Task: estimate the r2SCAN meta-GGA result for Ag1 Cr4 S8 Zn1 (F-43m, no. 216).
Answer: elastic constant C44 31.33 GPa, largest spin moment on one atom 2.855 μB, Poisson's ratio (Hill average) 0.367, longitudinal speed of sound in a polycrystal 5.537 km/s, transverse speed of sound in a polycrystal 2.540 km/s and elastic Debye temperature 323.6 K

Task: estimate the r2SCAN+rVV10 result for carbon diselenide (CSe₂) (Cmce, no. 64).
Answer: median energy of the optical transitions 3.570 eV

Task: estimate the HSE06 hybrid DFT result for Ag2 Al5 Ti1 (I4/mmm, no. 139).
Answer: computed band gap 0.00 eV

Task: estimate the TM result for Co4 Pt7 (P-1, no. 2).
Answer: spin polarisation near the Fermi level -40.09 % and largest spin moment on one atom 2.007 μB

Task: estimate the MS-PBEl result for Ga4 Ir1 Pt1 Sr2 (Amm2, no. 38) ((001) in-plane biaxial strain of +1.5%, no out-of-plane cell relaxation).
Answer: density of states within about 0.2 eV of the Fermi level 0.419 states/eV per atom

Task: estimate the PET-OMAD-S (machine-learned potential) result for As1 Ga3 In1 Sb3 (R3m, no. 160).
Answer: elastic constant C44 22.50 GPa, Poisson's ratio (Hill average) 0.276, Vickers hardness (empirical estimate) 3.912 GPa, longitudinal speed of sound in a polycrystal 3.876 km/s, transverse speed of sound in a polycrystal 2.155 km/s and elastic Debye temperature 234.1 K

Task: estimate the mBJ result for tantalum diarsenide (TaAs₂) (C2/m, no. 12) (under +1.5% shear between [010] and [001]).
Answer: computed band gap 0.00 eV

Q: What does r2SCAN meta-GGA give for Ge7C (P-43m) (-0.8% biaxial strain in the (111) plane)?
A: The volume is 19.5 Å³ per atom.

Q: What does DFT (PBEsol) give for Cd2 Pb2 S1 Se3 (Cm, no. 8)?
A: The density is 7.715 g/cm³, the mean distance to the nearest neighbour is 2.827 Å, the lattice constant a is 13.57 Å, the lattice constant b is 4.108 Å, the lattice constant c is 7.119 Å and the β of the conventional cell is 100.1 °.

Task: estimate the rSCAN result for Ni2 Pt1 Ti1 (P4/mmm, no. 123) ((001) in-plane biaxial strain of +3%, no out-of-plane cell relaxation) (remark: doubtful: the average over energy may be far from the value at the Fermi level itself, and can even change the other way).
Answer: density of states within about 0.2 eV of the Fermi level 0.479 states/eV per atom

Q: What does DFT (PBEsol) give for B8 Cr1 Mn1 (P2/m, no. 10) (remark: without LO-TO splitting)?
A: The top optical phonon is 957 cm⁻¹.

Q: What does r2SCAN meta-GGA give for Ba5 La2 Sr1 Zn8 (I4/mmm, no. 139)?
A: The computed band gap is 0.00 eV.

Q: What does HSE06 hybrid DFT give for Ba1 F1 La1 Se2 (P4/nmm, no. 129)?
A: The volume is 28.5 Å³ per atom.

Task: estimate the r2SCAN0 result for C18H12P4 (P-1) (at 2 GPa).
Answer: computed band gap 1.61 eV

Task: estimate the DFT (PBEsol) result for Cu2 Pt6 Zn1 (Fmmm, no. 69).
Answer: energy of formation -0.19 eV per atom

Task: estimate the r2SCAN meta-GGA result for Co5 Ir1 Mo2 (Amm2, no. 38).
Answer: volume 12.0 Å³ per atom

Task: estimate the BLYP result for Mo1 Rh5 Ru1 Ta1 (Pmm2, no. 25) (remark: doubtful: it includes the strain energy of another functional's geometry).
Answer: energy of formation -0.31 eV per atom

Q: What does PBEsol+DMFT give for Al1 Cr2 (I4/mcm, no. 140)?
A: The largest lasting moment of a d shell in the paramagnet is 0.454 μB, the largest instantaneous moment of a d shell is 2.072 μB and the mass enhancement of the quasiparticles is 1.484.

Task: estimate the Stillinger-Weber (force field) result for Hg3 Te7 Zn4 (R3m, no. 160).
Answer: volume 30.5 Å³ per atom

Task: estimate the HSE06 hybrid DFT result for Ir3 Te2 (R32, no. 155) (with the lattice vectors of Pt₃Te₂).
Answer: density of states within about 0.2 eV of the Fermi level 0.471 states/eV per atom

Task: estimate the r2SCAN meta-GGA result for GdCuF6 (R-3m).
Answer: lowest optical phonon at the zone centre (negative if imaginary) -96.29 cm⁻¹

Q: What does r2SCAN meta-GGA give for BaSi2 (P4332) (-0.75% biaxial strain in the (001) plane)?
A: The computed band gap is 0.15 eV.
Experiment gives unstrained BaSi2 (orthorhombic, BaSi2 type, Pnma) a band gap of 1.3 eV (300 K, indirect; one of two listed values).

Task: estimate the rVV10 result for C12H12Cl4N2Pd (P-1) (remark: doubtful).
Answer: hole mass (harmonic mean over directions) 2.318 m_e

Q: What does DFT (PBEsol) give for Cd1 Te2 Zn1 (P-4m2, no. 115)?
A: The elastic constant C13 is 38.23 GPa, the elastic constant C33 is 62.03 GPa, the elastic constant C44 is 23.93 GPa, the Poisson's ratio (Hill average) is 0.326, the longitudinal speed of sound in a polycrystal is 3.468 km/s and the transverse speed of sound in a polycrystal is 1.763 km/s.

Q: What does WC give for NiIr7 (I4/mmm)?
A: The density of states within about 0.2 eV of the Fermi level is 1.168 states/eV per atom.

Q: What does rev-vdW-DF2 give for RuBi4Br2 (I4/m)?
A: The energy of formation is -0.38 eV per atom.

Q: What does r2SCAN meta-GGA give for Co6 Ge6 V1 (P6/mmm, no. 191)?
A: The density of states within about 0.4 eV of the Fermi level is 0.664 states/eV per atom, the spin polarisation near the Fermi level is -41.78 % and the largest spin moment on one atom is 2.176 μB.

Task: estimate the HSE06+D3 result for C₃H₅AuClN (P2₁/m, no. 11).
Answer: lattice constant a 4.441 Å, lattice constant b 6.378 Å, lattice constant c 10.06 Å, density 3.359 g/cm³, mean distance to the nearest neighbour 1.285 Å and β of the conventional cell 93.78 °
When it is measured, a = 4.463, b = 6.301, c = 10.063 Å (single crystal, 203 K, single-crystal X-ray diffraction, on the paper's own axes).

Task: estimate the HLE17 result for SnSi5C6 (P-4m2) (remark: doubtful).
Answer: hole mass (harmonic mean over directions) 0.826 m_e

Q: What does HSE06 hybrid DFT give for AlN (F-43m) (at 12 GPa)?
A: The volume is 9.9 Å³ per atom.
In experiments on AlN (P63mc) at ambient pressure, the volume is 10.43 Å³/atom (diffraction).

Task: estimate the r2SCAN meta-GGA result for In2STe2 (Imm2).
Answer: energy of formation -0.52 eV per atom

Q: What does HSE06 hybrid DFT give for Hg1 Mg5 Se4 Te2 (P3m1, no. 156)?
A: The computed band gap is 1.39 eV.